formula; symmetry; case; theory; result; experiment
orthorhombic Li2ZnSe2 (lithium zinc selenide); Pmm2; -; r²SCAN+rVV10; magnetic moment 0.00 μB per atom; -
monoclinic Ta6V8Ge3C10As3; Pm; -; r2SCAN; formation energy -0.54 eV per atom; -
orthorhombic CdBe4Te5 (cadmium beryllium telluride); Imm2; -; DD-RSH-CAM with spin-orbit coupling; theoretical excess of the least direct gap over the band gap by DD-RSH-CAM 0.11 eV; -
tetragonal Zn2AlSiPSe4; I-4; -; the study of doping limits (r²SCAN, against HSE06's band edges); n-type doping limit below the conduction-band bottom 0.95 eV; -
CrTaO4; I41md; -; r²SCAN+U; "shear modulus 115 GPa; Young's modulus 296 GPa"; CrTaO4 (alloy, P42/mnm): shear modulus = 107 GPa, Young's modulus = 268 GPa
trigonal Sc6Al4B9 (scandium aluminum boride); P-3m1; -; r2SCAN; "energy above competing phases 117 meV/atom; states at Fermi level 0.35 per eV per atom"; -
ZrSi2-type TiGe2; -; -; LDA; formation energy -0.51 eV per atom; -
Hf2TaOs; Fm-3m; -; r2SCAN; volume 18.4 Å³ per atom; -
Ca3Mg5F16; P2/c; -; HSE06; theoretical band gap 8.90 eV; -
orthorhombic Be2BO2(BO3); Ima2; -; r2SCAN; "shear modulus 82 GPa; Young's modulus 208 GPa"; -
trigonal Zn2NiWRe2O14; P-31c; -; r²SCAN+rVV10; magnetic moment 0.00 μB per atom; -
RbAuO2; Cmcm; -; r2SCAN; bulk modulus 33 GPa; -
monoclinic Ba2Cd3O5 (barium cadmium oxide); C2/m; -; HSE06; theoretical band gap 1.81 eV; -
Sc2Si2O7; P41212; F on O's site; the study of a defect in HSE06 (with r²SCAN's lattice and size correction); "defect's donor level by HSE06, below the conduction-band bottom 1.12 eV; defect's acceptor level by HSE06, above the valence-band top 5.45 eV; defect's deepest level by HSE06, from the nearer band edge 1.12 eV"; -
Sc4Sb2O; I4/mmm; -; r2SCAN; "shear modulus 43 GPa; Young's modulus 111 GPa"; -
TlAlAs2; I-42d; -; r2SCAN; bulk modulus 60 GPa; -